Computed values

r2SCAN+rVV10 run on cubic B6Ca (space group Pm-3m, No. 221) finished: stiffness matrix element C33 = 458 GPa, stiffness matrix element C44 = 45.8 GPa, stiffness matrix element C66 = 45.8 GPa
HSE06+D3 run on CNb2Sn MAX phase (space group P6_3/mmc, No. 194) finished: stiffness matrix element C33 = 330 GPa, stiffness matrix element C44 = 141 GPa, stiffness matrix element C66 = 98.0 GPa
rev-vdW-DF2 run on rhombohedral O12P3RbTi2 (space group R-3c, No. 167) finished: stiffness matrix element C33 = 224 GPa, stiffness matrix element C44 = 80.7 GPa, stiffness matrix element C66 = 48.6 GPa
revTPSS run on omega-B2W finished: stiffness matrix element C33 = 730 GPa, stiffness matrix element C44 = 248 GPa, stiffness matrix element C66 = 234 GPa
vdW-DF2 run on cubic B6La (space group Pm-3m, No. 221) finished: stiffness matrix element C33 = 437 GPa, stiffness matrix element C44 = 89.9 GPa, stiffness matrix element C66 = 89.9 GPa [experiment: C44 = 84 GPa (single crystal, 200 K, ultrasonic)]
revPBE+D3 run on bixbyite Lu2O3 finished: stiffness matrix element C33 = 228 GPa, stiffness matrix element C44 = 75.9 GPa, stiffness matrix element C66 = 75.9 GPa
OFR2 run on fcc Ir (space group Fm-3m) finished: stiffness matrix element C33 = 636 GPa, stiffness matrix element C44 = 274 GPa, stiffness matrix element C66 = 274 GPa [experiment: C44 = 270 GPa (0 K)]
revPBE run on LaRu4P12 (space group Im-3) finished: stiffness matrix element C33 = 282 GPa, stiffness matrix element C44 = 101 GPa, stiffness matrix element C66 = 101 GPa
HSEsol run on K (space group Im-3m) finished: stiffness matrix element C33 = 4.2 GPa, stiffness matrix element C44 = 2.8 GPa, stiffness matrix element C66 = 2.8 GPa [experiment: C44 = 1.88 GPa (bcc, single crystal, 295 K, adiabatic)]
vdW-DF3-opt2 run on rock-salt MgS (space group Fm-3m, No. 225) finished: stiffness matrix element C33 = 151 GPa, stiffness matrix element C44 = 55.9 GPa, stiffness matrix element C66 = 55.9 GPa
vdW-DF2 run on Rh (space group Fm-3m) finished: stiffness matrix element C33 = 304 GPa, stiffness matrix element C44 = 130 GPa, stiffness matrix element C66 = 130 GPa [experiment: C44 = 184 GPa (single crystal)]
r2SCANh run on hexagonal close-packed Mg finished: stiffness matrix element C33 = 82.8 GPa, stiffness matrix element C44 = 25.7 GPa, stiffness matrix element C66 = 20.3 GPa [experiment: C33 = 61.6 GPa (single crystal, 298 K), C44 = 16.4 GPa (experimental value quoted from the AIP Handbook), C66 = 17.38 GPa (hcp, 240 K)]
r2SCAN run on α-Hf finished: stiffness matrix element C33 = 206 GPa, stiffness matrix element C44 = 60.9 GPa, stiffness matrix element C66 = 60.3 GPa [experiment: C33 = 196.9 GPa (single crystal, 300 K), C44 = 55.7 GPa (single crystal, 300 K), C66 = 52 GPa (single crystal, 298 K)]
revPBE+D3 run on zinc-blende AlSb finished: stiffness matrix element C33 = 83.2 GPa, stiffness matrix element C44 = 38.7 GPa, stiffness matrix element C66 = 38.7 GPa [experiment: C44 = 40.76 GPa (zinc blende, 300 K)]
optB88-vdW run on cubic PYb (space group Fm-3m, No. 225) finished: stiffness matrix element C33 = 174 GPa, stiffness matrix element C44 = 25.3 GPa, stiffness matrix element C66 = 25.3 GPa [experiment: C44 = 62 GPa (NaCl structure, single crystal, Brillouin scattering)]
optB88-vdW run on CaPtO3 (space group Cmcm) finished: stiffness matrix element C33 = 309 GPa, stiffness matrix element C44 = 67.3 GPa, stiffness matrix element C66 = 85.3 GPa
vdW-DF3-opt2 run on rutile NiF2 (space group P42/mnm) finished: stiffness matrix element C33 = 212 GPa, stiffness matrix element C44 = 39.6 GPa, stiffness matrix element C66 = 95.7 GPa [experiment: C33 = 220.8 GPa (300 K, ultrasonic pulse superposition), C44 = 46.5 GPa (300 K, ultrasonic pulse superposition), C66 = 99.4 GPa (300 K, ultrasonic pulse superposition)]
BEEF-vdW run on AlN3Ti4 MAX phase finished: stiffness matrix element C33 = 367 GPa, stiffness matrix element C44 = 158 GPa, stiffness matrix element C66 = 150 GPa
HSE06+D3 run on cubic BeTe (space group F-43m, No. 216) finished: stiffness matrix element C33 = 112 GPa, stiffness matrix element C44 = 58.9 GPa, stiffness matrix element C66 = 58.9 GPa
PBE+D3 run on monoclinic B4Mn (space group P2_1/c, No. 14) finished: stiffness matrix element C33 = 559 GPa, stiffness matrix element C44 = 250 GPa, stiffness matrix element C66 = 247 GPa
r2SCANh run on alpha-AlHO2 finished: stiffness matrix element C33 = 259 GPa, stiffness matrix element C44 = 102 GPa, stiffness matrix element C66 = 134 GPa
r2SCAN+rVV10 run on Cs-I finished: stiffness matrix element C33 = 2.4 GPa, stiffness matrix element C44 = 1.3 GPa, stiffness matrix element C66 = 1.3 GPa [experiment: C44 = 1.48 GPa (bcc, single crystal, 78 K)]
r2SCAN0 run on CdI2-type Br2Co finished: stiffness matrix element C33 = 10.9 GPa, stiffness matrix element C44 = 3.0 GPa, stiffness matrix element C66 = 23.3 GPa
r2SCAN+D4 run on fayalite (Fe2O4Si) finished: stiffness matrix element C33 = 271 GPa, stiffness matrix element C44 = 45.3 GPa, stiffness matrix element C66 = 31.6 GPa